Calculated properties

| formula | symmetry | system | functional | remark | result | measured |
|---|---|---|---|---|---|---|
| HfZrCN | P21/m | - | SevenNet-l3i5 (machine-learned potential) | - | energy relative to the P2/m order with 25% unlike pairs 1.062 meV/atom | - |
| zinc-blende tantalum monocarbide | - | - | PBEsol | - | formation energy -0.07 eV per atom | TaC (Fm-3m): formation enthalpy = -144.7 kJ/mol (298 K) |
| GaAlNAs | Pmm2 | - | revPBE | - | density of states at the Fermi level 0.171 states/eV per atom; mean Fermi velocity 4.047 10⁵ m/s | - |
| antifluorite dilithium telluride | Fm-3m | at 2 GPa | CHGNet 0.3.0 (machine-learned potential) | - | volume 21.5 Å³ per atom | Li2Te (Fm-3m) at ambient pressure: volume = 22.93 Å³/atom (diffraction) |
| zinc-blende gallium(III) antimonide | F-43m | -2.4% strain along the [001] axis, no transverse cell relaxation | GW (G0W0@PBE) | doubtful: the step to a band edge, which was taken from another method's bands, may not hold here | calculated smallest direct gap 1.128 eV | unstrained GaSb (F-43m): band gap = 0.67 eV (direct) |
| rock-salt lead(II) telluride | - | - | PBE0 | - | calculated band gap 1.64 eV | band gap = 0.31 eV (rock salt, 300 K) |
| α-trisilicon tetranitride | - | -2% biaxial strain parallel to (0001) | GFN1-xTB (tight binding) | - | energy relative to the unstrained cell 10.12 meV/atom; mean in-plane stress, positive in tension -7.140 GPa | - |
| In3GaSe3S | P3m1 | (0001) in-plane biaxial strain of +2.4%, no out-of-plane cell relaxation | PET-OMat-S+D3(BJ) (machine-learned potential) | without LO-TO splitting | highest zone-center phonon 260 cm⁻¹ | - |
| WSeTe | - | nanosheet | r²SCAN | doubtful | ionization energy 4.71 eV | - |
| Si11C | Pm | - | GFN1-xTB (tight binding) | - | calculated band gap 0.00 eV | - |
| TaMoSe4 | Pmmn | +1.5% biaxial strain in the (010) plane | PBE+D3(BJ) | - | energy relative to the unstrained cell 5.296 meV/atom; mean in-plane stress, positive in tension 2.826 GPa | - |
| PdPtNi6 | P4/mmm | - | PBEsol | - | volume 11.6 Å³ per atom | - |
| CsNaPb2I6 | P4/mmm | - | HSE06@PBE | - | calculated band gap 1.74 eV | - |
| Cs2LiLaCl6 | P4/mmm | -1% biaxial strain in the (001) plane | PBE | - | lattice constant a 7.512 Å; lattice constant c 5.657 Å; density 3.248 g/cm³; mean distance to the nearest neighbour 2.882 Å; shortest distance from Cs to its first shell of neighbours 3.756 Å; longest distance from Cs to its first shell of neighbours 3.881 Å | Cs2LiLaCl6 (elpasolite, Fm-3m): density = 3.3 g/cm³ (single crystal, Ce-doped) |
| cadmium metaarsenate | P-31m | +3% biaxial strain parallel to (0001) | PBEsol | doubtful | calculated smallest direct gap 1.705 eV | - |
| tin monotelluride | R-3m | lattice fixed to that of GeTe | PET-MAD-S 1.6 (machine-learned potential) | - | shear modulus (Hill average) 24.51 GPa; Young's modulus (Hill average) 66.38 GPa; Poisson's ratio (Hill average) 0.354; longitudinal speed of sound in a polycrystal 3.845 km/s; transverse speed of sound in a polycrystal 1.827 km/s; elastic Debye temperature 201.9 K | unstrained SnTe (Fm-3m): shear modulus = 20.8 GPa (isotropic average of measured elastic constants), Young's modulus = 51.2 GPa (ultrasonic pulse echo), Poisson's ratio = 0.267 (isotropic average of measured elastic constants), longitudinal speed of sound = 3.23 km/s (298 K), transverse speed of sound = 1750 m/s (ultrasonic pulse echo); unstrained SnTe (phase not stated): Debye temperature = 132 K (85 to 250 K, from Mössbauer recoil-free fraction, Mössbauer effect) |
| Si5C3Ge2 | I-4m2 | -0.8% biaxial strain in the (001) plane | PBEsol | - | strain normal to the (001) plane 0.710 % | - |
| SrHfZn2 | P4/mmm | -2% uniaxial strain along [001] | PBE | - | mean transverse strain 0.767 % | - |
| BaSc2HfO6 | P4/mmm | - | LDA | - | electron effective mass 0.57 electron masses | - |
| wurtzite indium(III) arsenide | P63mc | - | GFN1-xTB (tight binding) | - | shear modulus (Hill average) 14.56 GPa; Young's modulus (Hill average) 40.00 GPa; elastic constant C11 72.76 GPa; elastic constant C12 44.92 GPa; elastic constant C13 37.64 GPa; elastic constant C33 91.09 GPa | InAs (F-43m): shear modulus = 28 GPa, Young's modulus = 74 GPa |
| Mg3Zn5O8 | Pm | +2% uniaxial strain along [001] | PBE | - | electron effective mass 0.24 electron masses | - |
| Al4PAs3 | Amm2 | - | PET-OMat-S+D3(BJ) (machine-learned potential) | - | volume 22.1 Å³ per atom | - |
| Cu6AlGa | Pmm2 | - | PBE | - | density of states within about 0.2 eV of the Fermi level 0.320 states/eV per atom | - |
| HfTaN2 | P-6m2 | at 8 GPa | PW91 | - | density of states within about 0.2 eV of the Fermi level 0.312 states/eV per atom; mean Fermi velocity 5.030 10⁵ m/s | - |